First-principles data

| Crystal | Space group | Theory | Remark | Volume [Å³ per atom] | experiment |
|---|---|---|---|---|---|
| NdOBr | P4/nmm | rev-vdW-DF2 | - | 20.0 | volume 20.49 Å³/atom (diffraction) |
| tetragonal Cs2HgSnTe4 | I-42m | PBEsol | - | 37.9 | - |
| hexagonal Au2La3Mg3Pd | P-62m | PBEsol | - | 24.1 | - |
| tetragonal Ag3K2LiO8V2 | P-4 | PBEsol | - | 14.3 | - |
| 1T-PtS2 | - | HSE06+D3 | - | 18.5 | volume 18.26 Å³/atom (diffraction) |
| tetragonal AlGaIn2Te4 | I-42m | HSE06 | - | 30.9 | - |
| CaMgFe6O10 | Amm2 | PET-OMat-S (machine-learned potential) | - | 10.7 | - |
| tetragonal Mo4NiTa5 | P4/mmm | EAM (force field) | - | 16.3 | - |
| rhombohedral Ba3Bi3LiO12Sr | R-3m | HSE06 | - | 15.0 | - |
| trigonal Be8O7Se | P3m1 | PBEsol | - | 8.0 | - |
| Fe3GaSi2 | P6/mmm | LDA | - | 12.7 | - |
| cubic AgMgP | F-43m | PBEsol | - | 18.5 | - |
| cubic Ba2P | Fd-3m | r²SCAN+SOC | - | 50.0 | - |
| monoclinic Cu2Se3Ti | Cm | PBEsol | doubtful: it relaxed to a cell whose proportions differ from the given one's by over 8% | 21.2 | - |
| Zr2VMo2Ir | Cmcm | PET-OMAD-S (machine-learned potential) | - | 16.8 | - |
| monoclinic Ba4Br2GeTe | P2/m | r2SCAN | - | 41.3 | - |
| monoclinic Co4MnNi2 | Cm | r2SCAN | doubtful | 11.2 | - |
| diamond-cubic Ge | - | LAK | - | 24.3 | volume 22.64 Å³/atom (298 K, diffraction) |
| tetragonal HfO6Sr2Zr | I4/m | PBEsol | - | 13.6 | - |
| tetragonal ClPS2Zn4 | I4/mmm | PBEsol | - | 16.5 | - |
| tetragonal Pt2Ta5V | P-4m2 | r2SCAN | - | 16.8 | - |
| Ti7WO16 | P1 | r2SCAN | - | 9.8 | - |
| HfRuCo4 | F-43m | PBEsol | - | 12.3 | - |
| orthorhombic BaH4NiSr | Cmcm | r2SCAN | - | 15.8 | - |